First-principles data

When Au2Cs3I [Immm] (-2% uniaxial strain along [001]) is calculated with PET-OMat-S (machine-learned potential), the mean atomic volume is 54.4 Å3/atom.
We ran PBEsol on GaAuZr [P63/mmc] and found that its mean atomic volume is 17.7 Å3/atom.
When La3FeBi [R3m] (+2% biaxial strain in the (0001) plane) is calculated with HSE12s+SOC, the mean atomic volume is 30.1 Å3/atom.
When MgAg2Al2 [C2/m] (at 1.5 GPa) is calculated with EAM (force field) (remark: doubtful: it relaxed to a cell whose proportions differ from the given one's by over 8%), the mean atomic volume is 18.0 Å3/atom.
We ran PET-OMat-S (machine-learned potential) on Zr3MoCu2 [P4/mmm] and found that its mean atomic volume is 17.9 Å3/atom.
When C15 Co2Ta is calculated with r2SCAN, the mean atomic volume is 12.8 Å3/atom. Experiment gives Co2Ta (Fd-3m) a volume of 12.59 Å³/atom (diffraction).
We ran PET-OMAD-S (machine-learned potential) on GeSi7 [R3] and found that its mean atomic volume is 18.3 Å3/atom.
We ran PBEsol on Sn2GeSi9 [P3m1] (+1.2% uniaxial strain along [0001]) and found that its mean atomic volume is 22.4 Å3/atom.